{"compound": "akimotoite (magnesium metasilicate)", "system": "ε_[0001] = -1%, uniaxial", "method": "PBEsol", "mean atomic volume [Å3/atom]": 8.8, "expt.": "unstrained MgSiO3 (R-3): volume = 8.75 Å³/atom (diffraction)"}
{"compound": "Nb₄VCr₂N₇", "space_group": "No. 12", "method": "PBEsol", "remark": "doubtful", "mean atomic volume [Å3/atom]": 9.7}
{"compound": "TiGe3C4", "space_group": "P3m1", "method": "LDA", "mean atomic volume [Å3/atom]": 11.9}
{"compound": "LiMnAu₂", "space_group": "No. 225", "system": "external pressure of 2 GPa", "method": "PBEsol", "mean atomic volume [Å3/atom]": 14.8}
{"compound": "NiCoO2", "space_group": "R-3m", "system": "+2.25% biaxial strain in the (0001) plane", "method": "MACE-MPA-0 (machine-learned potential)", "mean atomic volume [Å3/atom]": 10.9}
{"compound": "L12 Pd₃Fe", "method": "PBE", "mean atomic volume [Å3/atom]": 14.7}
{"compound": "Al3AsSb2", "space_group": "P3m1", "method": "LDA", "mean atomic volume [Å3/atom]": 26.3}
{"compound": "rutile-type calcium bromide", "system": "external pressure of 2 GPa", "method": "r2SCAN", "mean atomic volume [Å3/atom]": 31.8, "expt.": "CaBr2 (Pnnm) at ambient pressure: volume = 32.74 Å³/atom (diffraction)"}